Task: estimate the LAK result for Al1 Co1 Li1 Nb1 (P4/nmm) (remark: doubtful: it includes the strain energy of another functional's geometry).
Answer: configurational energy (F-43m ordering taken as zero) 261.1 meV atom⁻¹

Task: estimate the r2SCAN+SOC result for Ga3 Hf1 Zn3 (R-3m) (-1% biaxial strain in the (0001) plane).
Answer: average DOS within approximately ±0.2 eV of the Fermi level 0.245 states/eV per atom, ΔE vs. the undeformed cell 2.628 meV atom⁻¹ and half-trace of the in-plane stress tensor (compression negative) -2.449 GPa

Q: What does r2SCAN give for Al3 As1 B4 N6 (R3m)?
A: The average DOS within approximately ±0.4 eV of the Fermi level is 0.052 states/eV per atom.

Task: estimate the revTPSS result for Be3 Cd2 O5 (I-4m2).
Answer: electron band mass 0.27 m₀

Task: estimate the SevenNet-l3i5 (machine-learned potential) result for TlGaF6 (R-3) (on the lattice of InGaF6).
Answer: elastic stiffness coefficient c44 42.70 GPa, polycrystalline Poisson's ratio ν (Hill average) 0.193, aggregate compressional wave velocity V_P 3.368 km/s, polycrystalline transverse sound velocity 2.077 km/s and Debye temperature Θ_D from the average sound velocity 281.9 K

Task: estimate the r2SCAN+rVV10 result for Br6 Cu2 Mo1 (R-3) (on the lattice of Cu2MoCl6).
Answer: magnetic moment per atom 0.22 μ_B/atom

Task: estimate the PET-OMat-S (machine-learned potential) result for Cu2 Mo1 Ti3 (P-3m1).
Answer: elastic stiffness coefficient c44 29.53 GPa, polycrystalline Poisson's ratio ν (Hill average) 0.386, aggregate compressional wave velocity V_P 5.189 km/s, polycrystalline transverse sound velocity 2.238 km/s and Debye temperature Θ_D from the average sound velocity 306.0 K

Q: What does WC give for Cr3 Cu2 Sb1 Se8 (R-3m) (spins up-up-down)?
A: The magnetic moment per atom is 0.19 μ_B/atom.

Task: estimate the PBEsol result for Co3 Cu5 Ni1 Pt1 (P4mm) (remark: doubtful).
Answer: average DOS within approximately ±0.2 eV of the Fermi level 1.098 states/eV per atom and spin polarization P close to the Fermi level -64.92 %

Q: What does LDA give for ordered Sc4As0.5P0.5Bi3 (Immm) (+0.5% biaxial strain in the (100) plane)?
A: The average DOS within approximately ±0.4 eV of the Fermi level is 0.287 states/eV per atom.

Q: What does SevenNet-0 (machine-learned potential) give for Bi2 Li3 Y1 (P-3m1)?
A: The formation enthalpy is -0.68 eV atom⁻¹.

Task: estimate the HSE06 result for Cu3 Li1 (Pm-3m) (remark: doubtful: it includes the strain energy of another functional's geometry).
Answer: formation enthalpy -0.02 eV atom⁻¹

Q: What does MACE-MPA-0 (machine-learned potential) give for Cr1 Cu2 (Pnma) (remark: not the ground state; without LO-TO splitting)?
A: The highest Γ-point phonon frequency is 238 cm⁻¹.

Q: What does PET-OMat-S (machine-learned potential) give for Ag6 Co3 Cu6 Ru1 (Pm)?
A: The volume per atom is 14.1 Å³ per atom.

Q: What does r2SCAN+rVV10 give for C12H12N2Te2 (P-1) (+3% uniaxial strain along [001])?
A: The volume per atom is 11.3 Å³ per atom.
Measurements on unstrained C12H12N2Te2 (P-1) find a volume of 11.63 Å³/atom (93 K, diffraction).

Q: What does r2SCAN give for Ge1 Ni2 Si3 Zr3 (Cm)?
A: The crystal density is 6.490 g/cm3, the mean nearest-neighbour distance is 2.407 Å, the unit-cell parameter a is 9.729 Å, the b is 3.953 Å, the c lattice constant is 7.710 Å and the cell angle beta (conventional cell) is 109.0 °.

Q: What does DD-r2SCANH give for C16H10ZnN4S4 (C2) (-1% biaxial strain in the (010) plane)?
A: The computed bandgap is 4.77 eV.

Task: estimate the PET-OMat-S (machine-learned potential) result for Hg1 Se2 Te1 Zn2 (Cm).
Answer: compression modulus 46 GPa

Task: estimate the PBEsol result for ZrVS2 (Pmma) (on the lattice of ZrTiS2).
Answer: average DOS within approximately ±0.2 eV of the Fermi level 0.786 states/eV per atom, spin polarization P close to the Fermi level 21.95 % and maximum local spin moment 0.507 μ_B

Q: What does Stillinger-Weber (force field) give for Cd3Zn2Te4Se (Cm) (at 6 GPa)?
A: The volume per atom is 27.4 Å³ per atom.

Task: estimate the r2SCAN+D3(BJ) result for TiNb3S8 (P-3m1) (-2% biaxial strain in the (0001) plane).
Answer: volume per atom 18.6 Å³ per atom

Q: What does rVV10 give for Mo4 S1 Se9 Ti1 (P3m1)?
A: The lowest zone-center optical phonon frequency (negative if imaginary) is 14.41 cm⁻¹.

Q: What does r2SCAN give for Al3 Co4 Si1 (R3) (+5.4% shear strain between [1-100] and [0001])?
A: The average DOS within approximately ±0.2 eV of the Fermi level is 0.744 states/eV per atom, the ΔE vs. the undeformed cell is 11.01 meV atom⁻¹ and the τ is 5.597 GPa.

Q: What does B3PW91 give for K2TeBrCl5 (I4mm)?
A: The computed bandgap is 3.43 eV.

Q: What does mBEEF give for D1a MoNi4?
A: The average DOS within approximately ±0.2 eV of the Fermi level is 0.979 states/eV per atom.

Q: What does HSE06 give for HfTa2W8 (C2/m) (+1.5% uniaxial strain along [001])?
A: The computed bandgap is 0.00 eV.

Task: estimate the r2SCAN result for Ga1 Pu1 (Pm-3m).
Answer: magnetic moment per atom 2.75 μ_B/atom

Task: estimate the TM result for zirconium germanate (ZrGeO4) (I41/a) (-1.5% biaxial strain in the (001) plane) (remark: doubtful).
Answer: hole conductivity effective mass (directional harmonic mean) 1.477 m₀

Task: estimate the HSE06 result for Cu2 W1 Zn1 (P4/mmm).
Answer: lowest zone-center optical phonon frequency (negative if imaginary) 111.4 cm⁻¹

Task: estimate the AM05 result for Zr2TaC2 (C2/c) (remark: doubtful: it includes the strain energy of another functional's geometry).
Answer: formation enthalpy -0.75 eV atom⁻¹

Task: estimate the PET-OMat-S (machine-learned potential) result for Al1 C1 Cr1 Ti1 (P-3m1).
Answer: lowest zone-center optical phonon frequency (negative if imaginary) 97.81 cm⁻¹

Q: What does GW (G0W0@PBEsol) give for Ba2LaSbO6 (R-3) (-1.5% biaxial strain in the (0001) plane)?
A: The computed bandgap is 6.10 eV.